DFT results

Calculations on GaAlAsP [Cm] (uniaxial strain ε = +3% along [100]) with PET-OMat-S (machine-learned potential) yield an atomic volume of 22.6 A^3/atom.
With PBE+D3(BJ), we obtain for Zn2SeS [P-4m2] (+2% biaxial strain in the (001) plane, other dimensions held) a lowest ω_opt(Γ) (< 0 if imaginary) of 78.74 cm^-1.
Calculations on tetragonal SrTiO3 [I4/mcm] (+0.75% biaxial strain in the (001) plane) with DFT (PBEsol) yield an a-axis lattice constant of 5.537 Å, a unit-cell edge length c of 7.776 Å, a ρ of 5.112 g/cm^3, an avg. NN distance r_NN of 2.095 Å, a smallest first-neighbour distance of oxygen of 1.944 Å and a largest O–ligand distance in the first coordination shell of 1.963 Å. In experiments on unstrained SrTiO3 (I4/mcm), a = 5.507, c = 7.796 Å (50 K). In experiments on unstrained SrTiO3 (perovskite, cubic, Pm-3m), the density is 5.116 g/cm³ (298 K, X-ray).
With PBE+U, we obtain for GdTlVO4 [Pnma] an a-axis lattice constant of 7.072 Å, a cell length b of 6.133 Å and a unit-cell edge length c of 9.861 Å.
With DFT (PBEsol), we obtain for Mn2FePtNi12 [Pmmm] an a-axis lattice constant of 3.516 Å, a cell length b of 7.068 Å, a unit-cell edge length c of 7.082 Å, a ρ of 10.05 g/cm^3 and an avg. NN distance r_NN of 2.468 Å.
With HSE06@PBE, we obtain for CuAu-type In0.5Ga0.5P (under biaxial strain of +3% in the (001) plane, other dimensions fixed) a calculated band-gap energy of 1.10 eV. Experiment gives unstrained In0.5Ga0.5P (alloy, F-43m) a band gap of 1.9 eV (295 K).
Calculations on K2SbNbO6 [Pm] (applied [100]–[010] shear of +4.5%) with DFT (r2SCAN) (remark: doubtful) yield a hole eff. mass (directional harmonic avg.) of 1.272 m0.
Calculations on Al3GaO6 [R-3] (+2% biaxial strain in the (0001) plane, other dimensions held) with DFT (PBEsol) yield a hole eff. mass (directional harmonic avg.) of 1.753 m0, an elastic strain energy of 12.23 meV per atom and an average in-plane stress (σ_xx + σ_yy)/2 (tensile > 0) of 11.11 GPa.
With DFT (PBE), we obtain for Nb2RuIrO8 [Cmmm] an a-axis lattice constant of 6.589 Å, a cell length b of 6.673 Å, a unit-cell edge length c of 6.261 Å, a ρ of 7.323 g/cm^3 and an avg. NN distance r_NN of 2.018 Å.
With DFT (PBEsol), we obtain for Ge2Si [C2/m] an aggregate shear-wave velocity V_S of 3.501 km/s and a Debye temperature Θ_D from the average sound velocity of 411.9 K.
Calculations on RuCo [R-3m] with vdW-DF2 (remark: not the ground state) yield a net magnetic moment μ of 0.56 μB per atom.
Calculations on ScGe2SbSe5 [P3m1] with MACE-MPA-0 (machine-learned potential) (remark: doubtful: it includes the strain energy of another functional's geometry) yield a formation enthalpy of -0.61 eV per atom.
With DFT (r2SCAN), we obtain for ordered Mg0.8Zn0.2S [C2/m] (remark: doubtful: it includes the strain energy of another functional's geometry) a formation enthalpy of -1.47 eV per atom.
Calculations on CdIn2Ge2 [I4_1/amd] with DFT (PBE) yield an atomic volume of 25.6 A^3/atom.
Calculations on TaNbS8 [P422] with DFT (PBE) (remark: without LO-TO splitting) yield a highest Γ-point phonon frequency of 365 cm^-1.
Calculations on Cu2Co3Pt [Cmmm] with DFT (PBEsol) yield a DOS within ~0.2 eV of E_F of 1.273 states/eV per atom, a spin polarisation near the Fermi level of -70.19 % and a largest local magnetic moment (spin contribution) of 1.631 μ_B.
Calculations on NbSiC2 [P3m1] with DFT (r2SCAN) yield a DOS within ~0.2 eV of E_F of 0.214 states/eV per atom.
With DFT (r2SCAN), we obtain for Ni [I4/mmm] (remark: doubtful) a DOS within ~0.4 eV of E_F of 1.919 states/eV per atom.
Calculations on CrMoN2 [P4/mmm] with MACE-MPA-0 (machine-learned potential) (remark: without LO-TO splitting) yield a highest Γ-point phonon frequency of 349 cm^-1.
With MS2, we obtain for NiAs-type TiS (uniaxial strain ε = +0.5% along [0001]) a DOS within ~0.2 eV of E_F of 0.537 states/eV per atom and a mean Fermi velocity ⟨v_F⟩ of 2.725 10⁵ m/s.
With HSE06@PBE, we obtain for Ga5AlN6 [R3] (+0.5% uniaxial strain along [0001]) a calculated band-gap energy of 3.52 eV.
With DFT (PBEsol), we obtain for ScTiN2 [P4/mmm] an atomic volume of 10.2 A^3/atom.
With DFT (PBEsol), we obtain for InGa4As5 [I-4] a Debye temperature Θ_D from the average sound velocity of 309.8 K.
Calculations on CaHfAsBr [Pmm2] with DFT (PBE) yield a DOS within ~0.2 eV of E_F of 0.635 states/eV per atom and a mean Fermi velocity ⟨v_F⟩ of 5.544 10⁵ m/s.